Simulation summary

PW91 run on Sn2Ge2Se7O, atomically thin sheet (remark: doubtful) finished: work function = 5.62 eV
PBE run on MoRuP (10-10) surface (space group P-62m, hexagonal), 15.7 Å thick film finished: mean distance to the nearest neighbour = 2.353 Å, distance between the film's outermost nuclei = 14.26 Å, shortest distance between two atoms = 2.241 Å
r²SCAN+D3(BJ) run on ZrSnS3Se (space group P3m1, trigonal), point defect P_{S} (site 2 of 3), 1 of 12 replaced finished: lattice constant a = 3.691 Å, lattice constant c = 12.05 Å, mean distance from the doped site to its 3 nearest neighbours = 2.579 Å, change in volume per atom = 0.236 %
PBE run on ordered GaSb0.25P0.75 (space group P-43m, cubic) finished: formation energy = -0.30 eV per atom
PBE+D3(BJ) run on Sb2STe2 (space group R3m), sheet, 3 layers (remark: doubtful) finished: work function = 3.93 eV [experimental value: Sb2STe2 (R-3m): work function = 5 eV (single crystal, (0001) face, two-photon photoemission)]
optB86b-vdW+U run on CrAlO2Cl2 (space group Pmm2) finished: largest spin moment on one atom = 2.952 μB
PBE run on ScInN2 (space group P2/m) finished: hole mass (harmonic mean over directions) = 0.611 m_e
PBEsol run on Zr3Nb2Ga3 (space group P63/mcm, hexagonal), point defect Cd_{Ga}, 1 of 12 replaced finished: substitution energy = 1.88 eV
PBE run on hexagonal WSi2 (space group P6422), (0001) surface, 11.1 Å film finished: surface energy = 1.91 J/m²
LDA run on Si3C (space group P3m1, trigonal), point defect N_{C} (site 1 of 3), with 8.33% nitrogen finished: density of states within about 0.4 eV of the Fermi level = 0.212 states/eV per atom
PBE run on TiN (space group I4/mmm), neutral N vacancy, under +3.6% of biaxial strain in the (001) plane, 32-atom cell finished: mean outward shift of the defect site's first shell of neighbours = 0.122 Å, largest shift of a host atom = 0.143 Å
LDA run on BaSnGe2 (space group Cmcm, orthorhombic) finished: formation energy = -0.45 eV per atom
PET-OMat-S (machine-learned potential) run on GaAl3P3As (space group R3m, rhombohedral), neutral point defect V_{P} (next to 4 Al), 32-site supercell, all Δμ = 0 relative to the elemental phases finished: formation energy = 3.89 eV
PET-OMat-S (machine-learned potential) run on RbAgHfTe3 (space group P21/m), (010) surface, 6.2 Å film finished: surface energy = 0.33 J/m²
PBEsol run on HfZrSi2S2 (space group P4mm, tetragonal) finished: lattice constant a = 3.515 Å, lattice constant c = 7.958 Å
PBE run on Sr6AlGaN6 (space group P-6, hexagonal), neutral point defect H_{i}, simulation box of 28 atoms finished: calculated widest gap near the Fermi level = 0.392 eV, calculated gap between filled and empty levels = 0.000 eV
PBE+D3(BJ) run on BiSb3Te6 (space group Cm, monoclinic), neutral point defect V_{Te} (next to 2 Bi), 30-site supercell, all Δμ = 0 relative to the elemental phases finished: formation energy = 1.12 eV
PBE+D3(BJ) run on beta-trisilicon tetranitride (0001) surface, 5.9 Å thick film finished: ionization potential = 6.15 eV
PBEsol run on Al4GeO8 (space group C2/m, monoclinic) finished: lattice constant a = 11.73 Å, lattice constant b = 2.924 Å, lattice constant c = 9.161 Å
rev-vdW-DF2 run on WMo3Se3Te5 (space group P3m1, trigonal), neutral point defect Mo_{Se} (site 2 of 3), simulation box of 36 atoms finished: mean outward shift of the defect site's first shell of neighbours = -0.085 Å, largest shift of a host atom = 0.113 Å
PBE run on PdNiGeSi (1 0 0) surface (space group Pmn21, orthorhombic), 7.0 Å thick film finished: surface energy = 1.30 J/m²
PBEsol run on TiPtNiAl3 (space group Amm2, orthorhombic) finished: volume = 13.9 Å³ per atom
PBE run on In2GaSb3 (1 0 0) surface (space group I-4m2, tetragonal), 4.6 Å thick film finished: electron affinity = 4.02 eV
HSEsol run on ordered ZnS0.5Se0.5 (11-20) surface (space group R3m, rhombohedral), 3.9 Å thick film finished: calculated band gap = 3.69 eV
PBE0 run on zinc antimonite (ZnSb2O4) (space group P42/mbc, tetragonal), point defect Mn_{Zn}, 1 of 4 replaced finished: calculated gap between filled and empty levels = 3.164 eV, net spin moment of the cell = 5 μB, largest spin moment on one atom = 4.553 μB
optB88-vdW run on cubic cobalt zirconium hexafluoride, point defect Sc_{Zr}, 1 of 4 replaced finished: density of states within about 0.4 eV of the Fermi level = 0.499 states/eV per atom, spin polarisation near the Fermi level = -99.99 %, net spin moment of the cell = 13 μB, largest spin moment on one atom = 2.851 μB
PET-MAD-S 1.6 (machine-learned potential) run on WMoS3O, atomically thin sheet finished: energy of mixing from WMoO4 and WMoS4 as such sheets = 36.89 meV/atom
WC run on Ba2ZrSnO6 (space group Fm-3m, cubic) finished: volume = 14.5 Å³ per atom
HSE06@PBE run on Be3ZnSTeSe2 (0 1 0) surface (space group Cm, monoclinic), 11.4 Å thick film finished: calculated band gap = 2.49 eV
SevenNet-l3i5 (machine-learned potential) run on ordered Mg0.5Zn0.5O (space group P-4m2, tetragonal), neutral point defect V_{Zn}, 32-site supercell, all Δμ = 0 relative to the elemental phases finished: formation energy = 5.55 eV
PBE run on Cs2HF (space group R-3m, rhombohedral) finished: calculated band gap = 3.34 eV
PBE run on SnSiC2 (space group P63mc), (10-10) surface, 8.7 Å film finished: work function = 4.83 eV